First-principles data

formula, symmetry, system, method, result, lab value
Co5 Sb5 V4, No. 82, -, LAK, computed smallest direct gap 1.243 eV, -
Bi2Se3 (bismuth(III) selenide), No. 159, -1% biaxial strain in the (10-10) plane, revM06, computed smallest direct gap 2.460 eV, "unstrained Bi2Se3 (rhombohedral tetradymite, R-3m): band gap 0.22 eV (10 K, luminescence)"
C10H6Cl2N2S2, No. 2, -, TASK, computed smallest direct gap 3.186 eV, -
ordered Mg0.25Hg0.75S0.625Se0.375, No. 156, -, HSE06, computed smallest direct gap 0.413 eV, -
Cd1 Pb2 S4 Sn1, No. 12, -, LDA, computed smallest direct gap 0.481 eV, -
C4H10S, P1, -, DD-PBE0, computed smallest direct gap 7.214 eV, -
C4H4Br2HgN2, No. 15, -, GLLB-SC, computed smallest direct gap 3.519 eV, -
Cl3 Ge1, No. 148, at 4 GPa, PBEsol0, computed smallest direct gap 5.747 eV; median energy of the optical transitions 10.94 eV, -
Ga5 Sb3 Se3, No. 25, -, HSE06, computed smallest direct gap 0.810 eV, -
C10H7Sb3, No. 2, -, ωB97X, computed smallest direct gap 5.488 eV, -
In6 O12 W1, No. 148, +0.8% biaxial strain in the (10-10) plane, HSE06, "computed smallest direct gap 3.717 eV; energy relative to the unstrained cell 1.113 meV/atom; mean in-plane stress, positive in tension 2.047 GPa", -
F30 O6 S7, No. 148, -, HSE06, computed smallest direct gap 5.318 eV, -
Li4Ba2SrCaBi4, C2/m, -, DD-RSH-CAM, computed smallest direct gap 1.061 eV, -
Cl2 I2 K2 Mg1, No. 139, -, HSE06, computed smallest direct gap 4.715 eV; median energy of the optical transitions 9.225 eV, -
Al2 Bi3 O9 Sc1, No. 12, -, HSE06, computed smallest direct gap 2.717 eV; hole mass (harmonic mean over directions) 0.499 m_e, -
In3Ga3Se4Te2, Cm, -, PBE0+SOC, computed smallest direct gap 1.706 eV, -